First-principles data

the gold arsenide Au₃As (Pm3̄m, no. 221) was studied in RPA@r2SCAN, where its formation enthalpy equals 0.50 eV atom⁻¹. Within HSE, Ni2AlSi (Fm-3m) is found to have a formation enthalpy of -0.60 eV atom⁻¹. TiIrCuAl₆ intermetallic (P4mm, no. 99) was studied in HSE (remark: doubtful: it includes the strain energy of another functional's geometry), where its formation enthalpy equals -0.30 eV atom⁻¹. Within GGA-PBEsol, Mg4PdTl (I422) is found to have a formation enthalpy of -0.22 eV atom⁻¹. NbAg2Cu (P4/mmm) was studied in SOGGA (remark: doubtful), where its formation enthalpy equals 0.52 eV atom⁻¹. Sc₂GeN (P6₃/mmc, no. 194) was studied in GGA-PBEsol, where its formation enthalpy equals -1.44 eV atom⁻¹. Within MACE-MPA-0 (machine-learned potential), Ca₂Pd₃Cu intermetallic (R3̄m, no. 166) is found to have a formation enthalpy of -0.64 eV atom⁻¹. Within r2SCAN+D3(BJ), HfSn₂S₃Se₃ (P3m1, no. 156) is found to have a formation enthalpy of -0.91 eV atom⁻¹. Within HSE, the tin niobium gallium antimonide SnNb₂GaSb₂ (P4̄m2, no. 115) is found to have a formation enthalpy of -0.35 eV atom⁻¹. In4NPAs2 (Amm2) was studied in r²SCAN, where its formation enthalpy equals -0.16 eV atom⁻¹. Within r²SCAN, the scandium aluminum fluoride ScAlF₆ (Fm3̄m, no. 225) is found to have a formation enthalpy of -4.07 eV atom⁻¹. Ag₂CdSiS₂Te₂ (Fmm2, no. 42) was studied in DFT-LDA (remark: doubtful: it includes the strain energy of another functional's geometry), where its formation enthalpy equals -0.24 eV atom⁻¹. La₂Ni₃Sn intermetallic (P6̄m2, no. 187) was studied in SevenNet-l3i5 (machine-learned potential), where its formation enthalpy equals -0.43 eV atom⁻¹. the calcium copper nitride CaCuN (P4₂/mmc, no. 131) was studied in GGA-PBEsol, where its formation enthalpy equals -0.63 eV atom⁻¹. In the lab, K2UO4 (I4/mmm) shows a formation enthalpy of -1920.7 kJ/mol (298.15 K, solution calorimetry). Within r2SCAN+D3(BJ), the potassium uranium oxide K₂UO₄ (I4/mmm, no. 139) is found to have a formation enthalpy of -2.87 eV atom⁻¹. When LiPF6 (R-3) is measured, the formation enthalpy is -2296 kJ/mol (298.15 K). LiPF₆ (Fm3̄m, no. 225) was studied in optB88-vdW, where its formation enthalpy equals -2.73 eV atom⁻¹.